Computed values

With PBE, we obtain for the Sc-Co compound ScCo2 (space group P6_3/mmc) a ΔEf of -0.35 eV/atom. Measurements on ScCo2 (Fd-3m) find a formation enthalpy of -97.49 kJ/mol, or -0.3368 eV/atom (powder, direct synthesis calorimetry). With r2SCAN, we obtain for the gadolinium rhodium hydride GdRh5H3 (space group P-6m2) a ΔEf of -0.21 eV/atom. Calculations on the Th-Ni-Pt compound ThNi2Pt3 (space group P6/mmm) with r2SCAN yield a mean atomic volume of 16.6 Å³ per atom. With r2SCAN, we obtain for the Co-Ir-Pd compound Co2IrPd2 (space group P6_3/mmc) (remark: the magnetic order is undecided) a highest magnetic moment on any atom of 2.18 μB, a saturation magnetization of 0.95 T, an absolute spin polarisation at the Fermi level of 61 % and an energy advantage of parallel spin alignment over the best alternative arrangement of 1 meV per magnetic atom. With PBE, we obtain for PON (space group R32) a ΔEf of -1.04 eV/atom. Experimentally, PON (alloy, I-42d) has a formation enthalpy of -371.7 kJ/mol (298 K, high-temperature solution calorimetry in sodium molybdate melt). Calculations on Bi3Cl2LiO4 (space group Amm2) with r2SCAN+rVV10 yield a net magnetization of 0.00 μ_B/atom. Calculations on Fe2RhPt4Cu (space group P4mm) with r2SCAN yield a D_calc of 15.69 g cm⁻³, an energy relative to competing phases of 67 meV atom⁻¹, a cohesive energy of the solid of 5.41 eV/atom and an electronic DOS g(EF) of 0.57 per eV per atom. With HSE06, we obtain for marcasite-type OsTe2 a theoretical VBM–CBM gap of 1.13 eV. With r2SCAN, we obtain for the Mo-Be compound MoBe (space group Cmcm) a bulk modulus of 223 GPa. Calculations on CsCdCl3 (space group P4/mmm) with r2SCAN yield an ε∞ (r2SCAN) of 3.16. Calculations on O3SeZn (space group Pnma) with r2SCAN yield a D_calc of 5.57 g cm⁻³, an energy relative to competing phases of 44 meV atom⁻¹ and a cohesive energy of the solid of 3.65 eV/atom. Experiment gives O3SeZn (β) a density of 4.71 g/cm³. With DD-RSH-CAM with spin-orbit coupling, we obtain for AlGaGe2Te2 (space group R3m) a theoretical VBM–CBM gap of 1.28 eV. With r2SCAN+rVV10, we obtain for the cesium nickel bromide CsNiBr3 (space group P6_3/mmc) a theoretical direct gap Eg^dir of 1.97 eV. With r2SCAN, we obtain for the Cs-Mg-Pb compound Cs4Mg4Pb3 (space group I4/mmm) a net magnetization of 0.00 μ_B/atom. Calculations on the potassium arsenide K2As3 (space group Fmmm) with r2SCAN+rVV10 yield a D_calc of 3.27 g cm⁻³, an energy relative to competing phases of -21 meV atom⁻¹ and a cohesive energy of the solid of 2.74 eV/atom. Calculations on Gd2O2Se (space group P-3m1) with PBE yield a bulk modulus of 103 GPa.